crystal; space group; case; functional; result; experiment
ZnCdC2O6; R32; 2 + 2 superlattice; MACE-MPA-0 (machine-learned potential); "Hill shear modulus 38.56 GPa; VRH-averaged elastic modulus E 102.8 GPa; ν_VRH 0.333; longitudinal acoustic velocity (polycrystalline average) 5.832 km/s; transverse elastic wave velocity in the polycrystal 2.916 km/s; θ_D^el 439.2 K"; -
NiFe2Co; P-6m2; -; PET-OMat-S (machine-learned potential); "Hill shear modulus 44.76 GPa; VRH-averaged elastic modulus E 120.5 GPa; stiffness matrix element C11 207.1 GPa; stiffness matrix element C12 140.3 GPa; stiffness matrix element C13 61.46 GPa; stiffness matrix element C33 241.5 GPa"; -
ZrTiSiGe; Pm; -; PET-OMAD-S (machine-learned potential); "Hill shear modulus 81.35 GPa; VRH-averaged elastic modulus E 202.8 GPa; highest Γ-point phonon frequency of the simulation cell 413.0 cm-1; ν_VRH 0.247; longitudinal acoustic velocity (polycrystalline average) 6.319 km/s; transverse elastic wave velocity in the polycrystal 3.664 km/s"; -
SiGe; Pmma; 2 + 2 superlattice; Tersoff (force field); "Hill shear modulus 55.81 GPa; VRH-averaged elastic modulus E 137.7 GPa"; -
Ni2Pd2SiGe3; Pm; 1 + 1 superlattice; PET-OMat-S (machine-learned potential); "Hill shear modulus 45.42 GPa; VRH-averaged elastic modulus E 122.1 GPa; highest Γ-point phonon frequency of the simulation cell 346.7 cm-1; ν_VRH 0.344; longitudinal acoustic velocity (polycrystalline average) 4.859 km/s; transverse elastic wave velocity in the polycrystal 2.371 km/s"; -
B3 aluminum arsenide; -; -; GGA-PBEsol; "Hill shear modulus 39.38 GPa; VRH-averaged elastic modulus E 99.99 GPa; stiffness matrix element C11 107.8 GPa; stiffness matrix element C12 54.57 GPa; stiffness matrix element C44 51.23 GPa; ν_VRH 0.270"; shear modulus = 42.4 GPa, Young's modulus = 116 GPa, C11 = 119.3 GPa (zinc blende, 300 K), C12 = 57.5 GPa (zincblende), C44 = 59.5 GPa (zinc blende, 300 K), Poisson's ratio = 0.27
2H-tungsten diselenide; -; -; PBE+D3(BJ); "Hill shear modulus 44.97 GPa; VRH-averaged elastic modulus E 107.1 GPa; stiffness matrix element C11 201.3 GPa; stiffness matrix element C12 37.20 GPa; stiffness matrix element C13 13.12 GPa; stiffness matrix element C33 67.45 GPa"; "WSe2 (2H, P63/mmc): C33 = 52.1 GPa (few layers, 300 K, Raman spectroscopy with linear chain analysis); WSe2 (P63/mmc): Young's modulus = 258.6 GPa (monolayer)"
CsLuScCAs; P4mm; 1 + 1 superlattice; PET-OMAD-S (machine-learned potential); "Hill shear modulus 10.08 GPa; VRH-averaged elastic modulus E 27.33 GPa; stiffness matrix element C11 67.66 GPa; stiffness matrix element C12 42.70 GPa; stiffness matrix element C13 13.73 GPa; stiffness matrix element C33 36.61 GPa"; -
CdHgZn2Se2Te2; Pc; 2 + 2 superlattice; PET-OMat-S (machine-learned potential); "Hill shear modulus 17.99 GPa; VRH-averaged elastic modulus E 47.21 GPa; ν_VRH 0.312; longitudinal acoustic velocity (polycrystalline average) 3.328 km/s; transverse elastic wave velocity in the polycrystal 1.738 km/s; θ_D^el 186.6 K"; -
CaZrIr4; F-43m; 1 + 1 superlattice; PET-OMAD-S (machine-learned potential); "Hill shear modulus 88.35 GPa; VRH-averaged elastic modulus E 234.4 GPa; highest Γ-point phonon frequency of the simulation cell 247.6 cm-1; ν_VRH 0.326; longitudinal acoustic velocity (polycrystalline average) 4.816 km/s; transverse elastic wave velocity in the polycrystal 2.445 km/s"; -
AlInGa2Sb4; P-4m2; 1 + 1 superlattice; PET-OMat-S (machine-learned potential); "Hill shear modulus 24.08 GPa; VRH-averaged elastic modulus E 60.62 GPa; stiffness matrix element C11 76.75 GPa; stiffness matrix element C12 16.36 GPa; stiffness matrix element C13 31.50 GPa; stiffness matrix element C33 64.44 GPa"; -
Nb6IrAu; P-4m2; 2 + 2 superlattice; PET-MAD-S 1.6 (machine-learned potential); "Hill shear modulus 48.69 GPa; VRH-averaged elastic modulus E 133.2 GPa"; -
W6ReMo; P-4m2; 1 + 1 superlattice; MACE-MPA-0 (machine-learned potential); "Hill shear modulus 89.76 GPa; VRH-averaged elastic modulus E 245.4 GPa; highest Γ-point phonon frequency of the simulation cell 221.3 cm-1; ν_VRH 0.367; longitudinal acoustic velocity (polycrystalline average) 4.891 km/s; transverse elastic wave velocity in the polycrystal 2.240 km/s"; -
TiNbCo2Pt2Al2; Pmmm; 1 + 1 superlattice; MACE-MPA-0 (machine-learned potential); "Hill shear modulus 67.07 GPa; VRH-averaged elastic modulus E 180.1 GPa; ν_VRH 0.342; longitudinal acoustic velocity (polycrystalline average) 5.216 km/s; transverse elastic wave velocity in the polycrystal 2.554 km/s; θ_D^el 352.8 K"; -
Ge2SiCAs4O2; P1; 1 + 1 superlattice; MACE-MPA-0 (machine-learned potential); "Hill shear modulus 17.74 GPa; VRH-averaged elastic modulus E 44.80 GPa; highest Γ-point phonon frequency of the simulation cell 982.6 cm-1; ν_VRH 0.263; longitudinal acoustic velocity (polycrystalline average) 3.579 km/s; transverse elastic wave velocity in the polycrystal 2.030 km/s"; -
PdPtGeSi; P2_1; 2 + 2 superlattice; MACE-MPA-0 (machine-learned potential); "Hill shear modulus 50.46 GPa; VRH-averaged elastic modulus E 135.6 GPa"; -